Computed values

At the r²SCAN level, MoV3S6 (space group P6322) shows a shear modulus of 80.0 GPa, a Young's modulus of 186 GPa, a Poisson ratio of 0.16, a density of 4.52 g/cm³, a hydrostatic bulk modulus of 91.6 GPa and a universal anisotropy index of 0.04.
According to r²SCAN, Mg2Sc7 (space group P-31m) has a shear modulus of 23.8 GPa, a Young's modulus of 61.9 GPa, a Poisson ratio of 0.30, a density of 2.72 g/cm³, a hydrostatic bulk modulus of 51.5 GPa and a universal anisotropy index of 4.7.
According to r²SCAN, Au4Y3Ca (space group R-3m) has a shear modulus of 30.0 GPa, a Young's modulus of 80.2 GPa, a Poisson ratio of 0.34, a density of 9.84 g/cm³, a hydrostatic bulk modulus of 83.1 GPa and a universal anisotropy index of 0.01.
According to r²SCAN, hafnium digermanide (space group P6222) has a shear modulus of 94.5 GPa, a Young's modulus of 227 GPa, a Poisson ratio of 0.20, a density of 10.2 g/cm³, a hydrostatic bulk modulus of 126 GPa and a universal anisotropy index of 0.23.
At the r2SCAN+rVV10 level, C25H31O2Rh (space group P1) shows a shear modulus of 6.6 GPa, a Young's modulus of 16.8 GPa, a Poisson ratio of 0.28, a density of 1.57 g/cm³, a hydrostatic bulk modulus of 12.4 GPa and a universal anisotropy index of 2.3.
At the r2SCAN+rVV10 level, PbS (space group P63/mmc) shows a shear modulus of 27.7 GPa, a Young's modulus of 71.8 GPa, a Poisson ratio of 0.30, a density of 7.49 g/cm³, a hydrostatic bulk modulus of 57.7 GPa and a universal anisotropy index of 0.70. When PbS (Fm-3m) is measured, the shear modulus is 31.9 GPa (295 K, Voigt-Reuss-Hill average of measured elastic constants), the Young's modulus is 70.2 GPa (300 K, from measured sound speeds, ultrasonic pulse-echo), the Poisson's ratio is 0.276 (isotropic average of measured elastic constants) and the bulk modulus is 52.9 GPa. When PbS (galena, Fm-3m) is measured, the density is 7.6 g/cm³.
According to r²SCAN, ScZrPdZn (space group P4mm) has a shear modulus of 38.9 GPa, a Young's modulus of 104 GPa, a Poisson ratio of 0.34, a density of 7.00 g/cm³, a hydrostatic bulk modulus of 111 GPa and a universal anisotropy index of 0.52.
According to r2SCAN+rVV10, C8H7KO2S (space group P21/c) has a shear modulus of 7.2 GPa, a Young's modulus of 18.5 GPa, a Poisson ratio of 0.29, a density of 1.63 g/cm³, a hydrostatic bulk modulus of 14.6 GPa and a universal anisotropy index of 1.5.
At the r²SCAN level, Ru2La2GeSi (space group P4mm) shows a shear modulus of 38.6 GPa, a Young's modulus of 98.2 GPa, a Poisson ratio of 0.27, a density of 7.34 g/cm³, a hydrostatic bulk modulus of 62.7 GPa and a universal anisotropy index of 2.6.
According to r²SCAN, SnGaAg2Sr (space group Imm2) has a shear modulus of 22.2 GPa, a Young's modulus of 59.1 GPa, a Poisson ratio of 0.33, a density of 6.94 g/cm³, a hydrostatic bulk modulus of 57.4 GPa and a universal anisotropy index of 0.45.
At the r2SCAN+rVV10 level, C9H6O2 (space group P-1) shows a shear modulus of 5.9 GPa, a Young's modulus of 15.5 GPa, a Poisson ratio of 0.31, a density of 1.47 g/cm³, a hydrostatic bulk modulus of 11.9 GPa and a universal anisotropy index of 5.6.
According to r2SCAN+rVV10, YSrSb (space group I4/mmm) has a shear modulus of 26.3 GPa, a Young's modulus of 65.2 GPa, a Poisson ratio of 0.24, a density of 4.98 g/cm³, a hydrostatic bulk modulus of 41.5 GPa and a universal anisotropy index of 0.22.
According to r²SCAN, Sc3AsN (space group Cmcm) has a shear modulus of 86.6 GPa, a Young's modulus of 209 GPa, a Poisson ratio of 0.21, a density of 4.52 g/cm³, a hydrostatic bulk modulus of 118 GPa and a universal anisotropy index of 0.17.
At the r²SCAN level, Pt2Mg4Sr (space group P42/mnm) shows a shear modulus of 27.2 GPa, a Young's modulus of 71.7 GPa, a Poisson ratio of 0.32, a density of 6.39 g/cm³, a hydrostatic bulk modulus of 64.3 GPa and a universal anisotropy index of 0.23.
At the r²SCAN level, Ti2NiAs2 (space group P63/mmc) shows a shear modulus of 63.2 GPa, a Young's modulus of 165 GPa, a Poisson ratio of 0.31, a density of 6.60 g/cm³, a hydrostatic bulk modulus of 136 GPa and a universal anisotropy index of 0.44.
At the r²SCAN level, Fe3VSc2 (space group P63/mmc) shows a shear modulus of 55.7 GPa, a Young's modulus of 141 GPa, a Poisson ratio of 0.26, a density of 5.59 g/cm³, a hydrostatic bulk modulus of 97.6 GPa and a universal anisotropy index of 0.35.